Simulation summary

According to GFN1-xTB (tight binding), Al7N2P3As2 [Imm2] (+3% uniaxial strain along [001]) has a mean atomic volume of 18.7 Å³ per atom.
At the PBE+D3(BJ) level, BiVO2Se2 [P-6m2] shows a mean atomic volume of 16.5 Å³ per atom.
At the CHGNet 0.3.0 (machine-learned potential) level, TiCoGa5 [P4/mmm] (at 3 GPa) shows a mean atomic volume of 14.9 Å³ per atom.
In the lab, BaTiO3 (Pm-3m) shows a volume of 13.14 Å³/atom (298 K, diffraction). At the DFT (PBE) level, cubic BaTiO3 shows a mean atomic volume of 13.1 Å³ per atom.